DFT results

| Crystal | Symmetry | Case | Functional | Remark | Calculated Eg^dir [eV] | observed |
|---|---|---|---|---|---|---|
| CdSnO₂ | Pm | - | HSE06 | - | 1.716 | - |
| K₂PtC₂ | P3̄m1 | - | r2SCAN+rVV10 | - | 1.053 | - |
| BaSrPdO3 | Imm2 | - | PBE | - | 0.711 | - |
| wurtzite CdS | P63mc | - | WC | - | 1.057 | band gap = 2.45 eV (wurtzite) |
| ordered Ba₀.₅Ca₀.₅Sb₂O₆ | P3̄1m | (0001) plane strained biaxially by +1.6%, remaining dimensions unchanged | PBEsol | - | 2.695 | - |
| ordered Mg₀.₁₂₅Cd₀.₈₇₅S₀.₇₅Se₀.₂₅ | P3m1 | - | r2SCAN | - | 1.280 | - |
| TeSe₅ | P1 | ε_[001] = -2%, uniaxial | GLLB-SC | - | 0.762 | - |
| Sn₃Si₂GeO₁₂ | P2 | pressurized to 2.5 GPa | HSE06@PBE | - | 3.702 | - |
| GaB₃N₂As₂ | Pmm2 | pressurized to 4 GPa | rev-vdW-DF2 | - | 0.703 | - |
| FeSi-type ruthenium monosilicide | - | - | PBE0@PBE | doubtful: the step to a band edge, which was taken from another method's bands, may not hold here | 0.936 | band gap = 0.31 eV (activated resistivity) |
| ordered In₀.₅Ga₀.₂₅Al₀.₂₅Sb | Pmm2 | - | r2SCAN0 | - | 1.408 | - |
| Cd₂BeS₂Se | P3m1 | - | PBE0@PBE | - | 2.568 | - |